DFT results

Q: What does GW (G0W0@LDA) give for rhombohedral CsGeCl3 (space group R3m) (-0.75% biaxial strain in the (0001) plane)?
A: The calculated band gap is 3.63 eV.

Q: What does HSE06@PBE give for Mo2SeS3 (space group P3m1, no. 156) (+0.8% biaxial strain parallel to (0001))?
A: The calculated band gap is 1.16 eV.
In the lab, Mo2SeS3 (alloy, P63/mmc) shows an optical gap of 1.79 eV (1 layer, photoluminescence).

Q: What does WC give for Ti3Ta3Al2C4 (space group P-3m1, no. 164)?
A: The calculated band gap is 0.00 eV.

Q: What does B3LYP give for PbTiO2S (space group P4/mmm, no. 123) (lattice fixed to that of CaTiO2S)?
A: The calculated band gap is 0.97 eV.

Task: estimate the PW91 result for HfNbN2 (space group P4/mmm, no. 123).
Answer: calculated band gap 0.00 eV

Task: estimate the PBE0@PBE result for MgZnSi2N4 (space group P21) (+1.6% uniaxial strain along [100], other dimensions held).
Answer: calculated band gap 5.71 eV

Q: What does DFT-LDA give for cubic SrTiO3 (+0.75% biaxial strain parallel to (111))?
A: The calculated band gap is 1.73 eV.
In experiments on unstrained SrTiO3 (Pm-3m), the band gap is 3.2 eV (298 K).

Task: estimate the rev-vdW-DF2 result for AuAlS2 (space group P4/mmm, no. 123) ((010) in-plane biaxial strain of +1%, no out-of-plane cell relaxation).
Answer: calculated band gap 0.00 eV

Task: estimate the GW (G0W0@PBEsol) result for wurtzite MgTe (-3% biaxial strain parallel to (10-10)).
Answer: calculated band gap 3.49 eV
Measurements on unstrained MgTe (β, wurtzite, P63mc) find a band gap of 3.49 eV (direct).

Q: What does DFT (PBE) give for α-quartz SiO2 (space group P3_221, no. 154)?
A: The calculated band gap is 5.92 eV.
Experimentally, it has a band gap of 8.9 eV (α-quartz).

Q: What does PBE0@PBE give for Pb2BiNbO6 (space group Pmm2)?
A: The calculated band gap is 3.02 eV.

Task: estimate the HSE06@PBE result for InGaO3 (space group P6_3/mmc, no. 194).
Answer: calculated band gap 2.84 eV
As measured, InGaO3 (β-Ga2O3 type, C2/m) has a band gap of 3.3 eV (approximate).